We ran DFT-PBEsol on CaMgGa₂Al in I4̄m2 and found that its volume is 20.6 Å³ per atom.

When B2 RuAl (-1% equibiaxial strain in (110)) is calculated with DFT (LDA), the volume is 12.8 Å³ per atom. Experimentally, unstrained RuAl (Pm-3m) has a volume of 13.39 Å³/atom (diffraction).

We ran DFT-PBEsol on LaCoSi₃ in Fmm2 and found that its volume is 16.4 Å³ per atom.

When 2H β-GaSe (+1.5% uniaxial strain parallel to [11̄00]) is calculated with r²SCAN+D3(BJ), the volume is 24.8 Å³ per atom. When unstrained GaSe (P63/mmc) is measured, the volume is 24.24 Å³/atom (diffraction).

We ran DFT (LDA) on ZrSn₂S₅Se in Cm and found that its volume is 22.4 Å³ per atom.

We ran DFT-HSE06 on Ag₃Tl₂BiO₆ in C2/m and found that its volume is 16.9 Å³ per atom.

We ran HISS on YAl₃O₆ in R3 (+0.75% uniaxial strain parallel to [0001]) and found that its volume is 9.5 Å³ per atom.

We ran DFT-r2SCAN on Hf2O in Pnnm and found that its volume is 15.2 Å³ per atom.

We ran SCAN on hexagonal diamond Si in P63/mmc (-2% biaxial strain in the (11-20) plane) and found that its volume is 19.5 Å³ per atom. Experimentally, unstrained Si (Fd-3m) has a volume of 20.02 Å³/atom (diffraction).

We ran DFT-HSE06 on Sc2Ni2Si in Immm (-0.75% biaxial strain in the (001) plane) and found that its volume is 15.1 Å³ per atom.

We ran DFT-HSE06 on Sb₂CrO₂Te₃ in I4/mmm and found that its volume is 21.2 Å³ per atom.

We ran HSE12 on Cu₄P in I4/m and found that its volume is 12.1 Å³ per atom.

We ran HSE06+D3 on GeIBr₂ in C2/m (under 4 GPa) and found that its volume is 30.6 Å³ per atom.

We ran HSEsol+SOC on Sc₅Ni₃ in P4/mmm and found that its volume is 17.8 Å³ per atom.

When PbGe₄S₂Se₃ in R3m is calculated with DFT-HSE06, the volume is 23.5 Å³ per atom.

When Ba₃SrSn₂S₈ in C2 is calculated with DFT-r2SCAN, the volume is 29.8 Å³ per atom.

When Lu₂HfN₃ in P3̄m1 is calculated with DFT-PBEsol, the volume is 12.3 Å³ per atom.

When In8P7As in R3m is calculated with DFT-PBEsol, the volume is 25.7 Å³ per atom.

We ran SCAN+rVV10 on Ca₂HfZrSbP₃ in Pm (under 4 GPa) and found that its volume is 21.4 Å³ per atom.

We ran DFT-r2SCAN on HfNb₂Si₆ in C222 and found that its volume is 15.0 Å³ per atom.

When WSTe in R3m (-1% equibiaxial strain in (0001)) is calculated with rev-vdW-DF2, the volume is 21.8 Å³ per atom.

When AuNiAgIn in F222 is calculated with DFT-HSE06, the volume is 16.5 Å³ per atom.

When RbSnInBr₄Cl₂ in C2 (-1.6% equibiaxial strain in (001)) is calculated with DFT-PBEsol, the volume is 36.2 Å³ per atom.

We ran PET-MAD-S 1.6+D3(BJ) (machine-learned potential) on MgZn2CdS2Se2 in Pm and found that its volume is 22.9 Å³ per atom.